Calculated properties

Within HSEsol, a sheet of W2S3Se (Pmc21) (2-layer) is found to have a calculated band gap of 1.77 eV.
Within PBEsol, the Hg3Zn2SeTe4 (11-20) surface (R3m) (thickness t = 6.6 Å) is found to have a surface energy of 0.19 J/m2.
A sheet of Al4Ga2Se5S was studied in PET-MAD-S 1.6+D3(BJ) (machine-learned potential) (remark: doubtful: the cell and its end members may not have kept one structure), where its energy of mixing from Al6Se5S and Ga6Se5S as such sheets equals -10.87 meV/atom.
The (010) surface of TaVH (Cm) (4.8 Å film) was studied in PBE, where its density of states within about 0.2 eV of the Fermi level equals 1.002 states/eV per atom.
A sheet of PbF4 (I4/mmm) (layer count 1) was studied in r²SCAN+D3(BJ), where its electron effective mass equals 0.98 m_e.
MoRu3 (P63/mmc) was studied in PBEsol, where its density of states within about 0.2 eV of the Fermi level equals 0.979 states/eV per atom.
Within SevenNet-l3i5+D3(BJ) (machine-learned potential), Te_i[0] in trigonal Te (P3221) (27-atom supercell, referenced to the pure elements) (remark: doubtful: it relaxed to a cell whose proportions differ from the given one's by over 8%) is found to have a formation energy of 1.61 eV.
ZrGeO4 (I41/a) was studied in rigid-ion Morse (force field), where its volume equals 10.5 Å³/atom. Experiment gives it a volume of 10.41 Å³/atom (diffraction).
CoNiAl2 (P21) was studied in PBEsol, where its formation energy equals -0.51 eV/atom.
TiW3Cu4 (I4mm) was studied in PET-MAD-S 1.6 (machine-learned potential), where its bulk modulus equals 178 GPa.
Within PBEsol, MoWO4 (Pc) is found to have a mean distance from W to its 6 nearest neighbours of 1.999 Å.
A (0001) film of Ba3GaN3 (about 8 Å thick (on the ordered crystal's own axes), with Al for the outermost Ga) was studied in HSE06, where its ionization potential equals 3.35 eV.
Ge_P (next to 2 Al and 2 Ga) in Ga4Al4P3As5 (Pm) (1/6 substitution) was studied in PBE+D3 (remark: doubtful: it includes the strain energy of another functional's geometry), where its substitution energy equals 1.74 eV.
the cubic AlP (110) surface (thickness t = 9.6 Å) was studied in PBE+D3 (remark: doubtful: it includes the strain energy of another functional's geometry), where its surface energy equals 1.17 J/m2.
Within PBEsol, the Fe5CoNi4 (110) surface (P2/m) (thickness t = 6.4 Å) is found to have a density of states within about 0.2 eV of the Fermi level of 0.982 states/eV per atom, a spin polarisation near the Fermi level of -60.60 % and a largest spin moment on one atom of 2.884 μB.
The (10-10) surface of MgYGa (P-62m) (12.3 Å film) was studied in r2SCAN, where its work function equals 3.27 eV.